First-principles data

Within r2SCAN+U, FeF2 (Pbca) is found to have a formation enthalpy of -2.5 eV per atom. In the lab, FeF2 (P42/mnm) shows a formation enthalpy of -715 kJ/mol (powder, 298.15 K, solid-electrolyte EMF at 897-1098 K).